[r2SCAN] NiCoLiGe (F-43m): energy of formation = -0.24 eV per atom
[r²SCAN+rVV10] TaCsB2O6 (Cm): volume = 14.5 Å³ per atom [lab value: TaCsB2O6 (Pmn21): volume = 14.41 Å³/atom (diffraction)]
[r2SCAN] Fe2Na4K3S6 (C2/m): energy of formation = -1.17 eV per atom
[r²SCAN+rVV10] FeAg3Cl6 (R-3): density = 4.49 g/cm³, energy above competing phases = 10 meV/atom, cohesive energy = 3.09 eV/atom
[r2SCAN] SnAl3Pt2Li2 (R3m): top edge of the filled d states = -2.84 eV
[PBEsol] YCa2F7 (P-1): volume = 12.4 Å³ per atom
[r²SCAN+U] V4K2O9 (I-4): net moment = 0.00 μB per atom
[r2SCAN] rubidium tetrafluorobromate(III) (I4/mcm): volume = 19.6 Å³ per atom
[r2SCAN] Ir3Cr2 (P-3m1), non-spin-polarized: density = 17.08 g/cm³, cohesive energy = 5.66 eV/atom, states at Fermi level = 0.87 per eV per atom
[r²SCAN+rVV10] PoSeS (R3m): net moment = 0.00 μB per atom
[PBE] V3B4C (R-3m): density = 5.31 g/cm³, energy above competing phases = 76 meV/atom, cohesive energy = 6.77 eV/atom, states at Fermi level = 0.47 per eV per atom
[HSE06] aluminum arsenite (Pnma): calculated least direct gap = 4.94 eV